Calculations on rhombohedral ordered Mg0.2Cd0.4Hg0.4Te (space group R3m) with hybrid DFT (HSE06) yield a mean atomic volume of 35 Å³/atom. Calculations on monoclinic C3H3BrN2O3 (space group P21/m) with r²SCAN+D3(BJ) yield a mean atomic volume of 12 Å³/atom. With DFT-LDA, we obtain for monoclinic LiSeAsS (space group Cm) a mean atomic volume of 19 Å³/atom. With DFT (PBEsol), we obtain for tetragonal intermetallic Ti2FePt (space group P4/mmm) a mean atomic volume of 14 Å³/atom. With PET-MAD-S 1.6+D3(BJ) (machine-learned potential), we obtain for C2F4 (space group P21/c) a mean atomic volume of 12 Å³/atom. With MACE-MPA-0 (machine-learned potential), we obtain for tetragonal intermetallic NiPd2Fe (space group P4/mmm) (biaxial ε_∥ = +1%, (001) plane) a mean atomic volume of 14 Å³/atom. Calculations on tetragonal Hf5N4 (hafnium nitride) (space group I4/m) (biaxial ε_∥ = -3.6%, (110) plane) with DFT (r2SCAN) yield a mean atomic volume of 12 Å³/atom. With DFT (PBEsol), we obtain for NaCl-type tin(II) sulfide a mean atomic volume of 24 Å³/atom. Experimentally, SnS (Fm-3m) has a volume of 24.39 Å³/atom (diffraction). Calculations on rhombohedral PbHgSe2 (lead mercury selenide) (space group R-3m) with DFT (r2SCAN) yield a mean atomic volume of 26 Å³/atom. Calculations on rhombohedral Li2Ni3As (lithium nickel arsenide) (space group R-3m) with DFT (PBEsol) yield a mean atomic volume of 12 Å³/atom. With SevenNet-l3i5 (machine-learned potential), we obtain for Cu4IrNiAl6 (space group P4mm) a mean atomic volume of 13 Å³/atom. With DFT (PBEsol), we obtain for Cd3Mg2Cu2As4 (space group P-3m1) a mean atomic volume of 20 Å³/atom.